Computed values

formula	space group	system	functional	remark	result	expt.
Fr1 Rb1 Sb3	Fmmm	neutral rubidium on the francium site (RbFr), periodic cell with 30 atoms	GGA-PBEsol	doubtful: it relaxed to a cell whose proportions differ from the given one's by over 8%	calculated gap between filled and empty levels 0.000 eV	-
In1 Ti5(010) slab	Amm2	8.8 Å slab	GGA-PBEsol	-	surface energy 1.83 J/m²	-
OII-hafnium oxide	-	indium on the hafnium site (InHf), 1/8 substitution	GGA-PBEsol	-	calculated widest gap near the Fermi level 3.408 eV; calculated gap between filled and empty levels 0.000 eV	undoped HfO2 (P21/c): band gap = 5.9 eV
Au8In	C2/m	neutral H interstitial, 27-atom cell	GGA-PBEsol	-	largest shift of a host atom 0.120 Å	-
ordered InP0.5As0.375Sb0.125	P3m1	germanium on the arsenic site (GeAs) (site 3 of 3), 1/9 substitution	r²SCAN	-	substitution energy 1.32 eV	-
As2 Cu1 Pd7(100) slab	I4/mmm	7.9 Å slab	optB88-vdW	-	calculated band gap 0.00 eV	-
Ba2UMnS5O	I4mm	-	optB88-vdW+U	doubtful: it includes the strain energy of another functional's geometry	energy of mixing from Ba2UMnO6 and Ba2UMnS6 in the Fm-3m structure -17.31 meV/atom	-
Ge3 Sr2 Zn5	Cmm2	lithium on the zinc site (LiZn) (next to 1 Ge and 4 Zn), 1/15 substitution	HSE	-	density of states within about 0.4 eV of the Fermi level 0.216 states/eV per atom	-
Ag1 Al5	P4/mmm	cadmium on the aluminum site (CdAl) (site 1 of 3), 1/20 substitution	HSE	doubtful	substitution energy 0.70 eV	-
La2 Mg1 Si3 Zn4	C222	lithium on the zinc site (LiZn) (site 1 of 3), 1/12 substitution	AM05	-	density of states within about 0.4 eV of the Fermi level 0.298 states/eV per atom	-
Ga1 Hf3 N1(110) slab	Cmcm	6.4 Å slab	GGA-PBEsol	-	work function 3.58 eV	-
Al1 Y2 Zn2	-	(100)-cut slab, approximately 10 Å thick, indexed in the ordered unit cell, with Sc on the outermost Y sites	HSE12s	-	density of states within about 0.2 eV of the Fermi level 0.753 states/eV per atom	-
Hf6InN	R-3	neutral In-on-Hf antisite, 32-atom cell, from the pure elements	OFR2	doubtful: it includes the strain energy of another functional's geometry	formation energy 0.75 eV	-
Nb1 Rh1 Ta1 Ti1	P4mm	gold on the rhodium site (AuRh), 12.5% Au substitution	r²SCAN	-	lattice constant a 3.212 Å; lattice constant c 6.430 Å; mean distance from the doped site to its 8 nearest neighbours 2.803 Å; change in volume per atom 0.765 %	-
Rb2Cu2STe	Amm2	As substituting for S, 1 in 6	SOGGA	-	net spin moment of the cell 0.999 μB; largest spin moment on one atom 0.244 μB	-
Au1 Ba1 Sn3	I4mm	-	r²SCAN	-	formation energy -0.56 eV per atom	-